{"formula": "Pb2SeTe", "sg": "R-3m", "xc": "HSE12", "remark": "doubtful: it includes the strain energy of another functional's geometry", "energy relative to the P4/mmm order [meV/atom]": -26.30}
{"formula": "Pb7Se3Te4", "sg": "No. 166", "case": "R-3m ordering, 43% unlike pairs", "xc": "DFT (r2SCAN)", "volume [Å³ per atom]": 32}
{"formula": "Y2Pt4PbGa", "sg": "P312", "xc": "DFT (PBEsol)", "density of states within about 0.4 eV of the Fermi level [states/eV per atom]": 0.484, "energy relative to the P-3m1 order [meV/atom]": -19.01}
{"formula": "Cr5Co", "sg": "No. 65", "xc": "DFT (PBEsol)", "remark": "doubtful", "density [g/cm³]": 7.942, "mean distance to the nearest neighbour [Å]": 2.421, "lattice constant a [Å]": 3.958, "lattice constant b [Å]": 11.87, "lattice constant c [Å]": 2.838, "mean distance from the Cr site to its 12 nearest neighbours [Å]": 2.556}
{"formula": "CoNi2In", "sg": "I-4m2", "xc": "SevenNet-l3i5 (machine-learned potential)", "remark": "doubtful: it relaxed to a cell whose proportions differ from the given one's by over 8%", "shear modulus (Hill average) [GPa]": 46.57, "Young's modulus (Hill average) [GPa]": 126.6, "elastic constant C11 [GPa]": 190.8, "elastic constant C12 [GPa]": 120.7, "elastic constant C13 [GPa]": 138.7, "elastic constant C33 [GPa]": 174.0}
{"formula": "PdP2", "sg": "Pa-3", "xc": "DFT (r2SCAN)", "bulk modulus [GPa]": 153}
{"formula": "HfWO5", "sg": "Cm", "xc": "DFT (r2SCAN)", "density [g/cm³]": 7.388, "mean distance to the nearest neighbour [Å]": 1.887, "lattice constant a [Å]": 13.20, "lattice constant b [Å]": 3.836, "lattice constant c [Å]": 3.925, "β of the conventional cell [°]": 90.41}
{"formula": "AgPdSn", "sg": "No. 216", "case": "same cell size and shape as AgAuSn", "xc": "rSCAN", "density of states within about 0.2 eV of the Fermi level [states/eV per atom]": 0.454, "mean Fermi velocity [10⁵ m/s]": 9.769}
{"formula": "Hf5MoRu4", "sg": "No. 123", "xc": "HISS", "volume [Å³ per atom]": 17}
{"formula": "wolframite-type GaTaO4", "case": "(001) biaxial strain, ε = +1%", "xc": "SG4", "computed smallest direct gap [eV]": 3.720}
{"formula": "Ni3Sb", "sg": "No. 221", "xc": "revTPSS", "formation energy [eV per atom]": -0.2, "experimental value": "Ni3Sb (δ, Pmmn): formation enthalpy -0.195 eV/atom"}
{"formula": "AgSbGa2S5", "case": "ultrathin sheet, +1% in-plane biaxial strain", "xc": "DFT (r2SCAN)", "mean distance to the nearest neighbour [Å]": 2.392, "height between the outermost atoms [Å]": 12.56, "shortest distance from Sb to its first shell of neighbours [Å]": 2.703, "longest distance from Sb to its first shell of neighbours [Å]": 2.819}
{"formula": "CoPd7", "sg": "No. 139", "xc": "vdW-DF2", "density of states within about 0.2 eV of the Fermi level [states/eV per atom]": 1.431, "spin polarisation near the Fermi level [%]": -45.05, "largest spin moment on one atom [μB]": 2.002}
{"formula": "CTe2", "sg": "No. 60", "xc": "r²SCAN+D3(BJ)", "computed smallest direct gap [eV]": 1.048}
{"formula": "MgTiBr6", "sg": "No. 148", "xc": "DFT (r2SCAN)", "formation energy [eV per atom]": -1.5}
{"formula": "Pb4CdTe5", "sg": "No. 71", "xc": "TASK", "computed smallest direct gap [eV]": 1.715}
{"formula": "WRuCu", "sg": "No. 107", "case": "same cell size and shape as NbRuCu", "xc": "hybrid DFT (HSE06)", "density of states within about 0.2 eV of the Fermi level [states/eV per atom]": 0.259, "spin polarisation near the Fermi level [%]": 15.58, "largest spin moment on one atom [μB]": 0.544}
{"formula": "CaMoO4", "sg": "No. 88", "case": "under an applied pressure of 16 GPa", "xc": "DFT (LDA)", "electron effective mass [electron masses]": 3.68}
{"formula": "HfZrTi2Si8", "sg": "No. 6", "case": "(100)-plane biaxial strain: +1.6%, cell clamped out of plane", "xc": "LAK", "density of states within about 0.4 eV of the Fermi level [states/eV per atom]": 0.266}
{"formula": "Ba5Sr3Ca2Zn2", "sg": "No. 107", "case": "I4mm ordering, 29% unlike pairs", "xc": "hybrid DFT (HSE06)", "computed band gap [eV]": 0.0}
{"formula": "C3H3P7S3", "sg": "No. 2", "xc": "r²SCAN+rVV10", "volume [Å³ per atom]": 17}
{"formula": "1T-NbSe2", "sg": "P-3m1", "case": "+2.4% uniaxial strain along [1-100], other dimensions held", "xc": "r²SCAN+D3(BJ)", "density of states within about 0.2 eV of the Fermi level [states/eV per atom]": 0.636, "mean Fermi velocity [10⁵ m/s]": 4.322, "energy relative to the unstrained cell [meV/atom]": 5.200, "uniaxial stress, positive in tension [GPa]": 3.058}
{"formula": "In4GaSb2As3", "sg": "No. 8", "xc": "DFT (r2SCAN)", "volume [Å³ per atom]": 30}
{"formula": "Ru3OsTe4Se4", "sg": "C2/m", "case": "+0.75% uniaxial strain along [100]", "xc": "DFT (r2SCAN)", "lattice constant a [Å]": 10.40, "lattice constant b [Å]": 7.839, "lattice constant c [Å]": 7.892, "density [g/cm³]": 8.652, "mean distance to the nearest neighbour [Å]": 2.541, "shortest distance from Os to its first shell of neighbours [Å]": 2.503}
{"formula": "MgNiAg4Si2S8", "sg": "Amm2", "xc": "DFT (r2SCAN)", "formation energy [eV per atom]": -0.6}
{"formula": "SnO2", "sg": "Fd-3m", "xc": "DFT (PBEsol)", "remark": "doubtful", "hole mass (harmonic mean over directions) [m_e]": 3.388}
{"formula": "LaCu5", "sg": "No. 216", "xc": "r²SCAN+SOC", "formation energy [eV per atom]": -0.1, "experimental value": "LaCu5 (P6/mmm): formation enthalpy -75.7 kJ/mol (298 K)"}
{"formula": "Mg6NiGa2", "sg": "No. 189", "xc": "hybrid DFT (HSE06)", "elastic constant C44 [GPa]": 28.54, "Poisson's ratio (Hill average)": 0.269, "longitudinal speed of sound in a polycrystal [km/s]": 5.120, "transverse speed of sound in a polycrystal [km/s]": 2.879, "elastic Debye temperature [K]": 357.9}
{"formula": "MoO3-II", "xc": "hybrid DFT (HSE06)", "computed smallest direct gap [eV]": 4.178, "experimental value": "MoO3 (orthorhombic alpha-MoO3, Pnma): smallest direct gap 3.2 eV (nanostructure, diffuse reflectance spectroscopy)"}
{"formula": "Mg2Hg2Se3S", "sg": "No. 6", "xc": "DFT (PBEsol)", "formation energy [eV per atom]": -0.7}
{"formula": "CO", "sg": "Pnma", "case": "at 2 GPa", "xc": "r²SCAN+D3(BJ)", "electron effective mass [electron masses]": 1.08}
{"formula": "C12H12Cl4AuN2", "sg": "No. 2", "case": "under an applied pressure of 2 GPa", "xc": "r²SCAN+D3(BJ)", "longest distance from C to its first shell of neighbours [Å]": 1.440, "change in volume [%]": -8.863}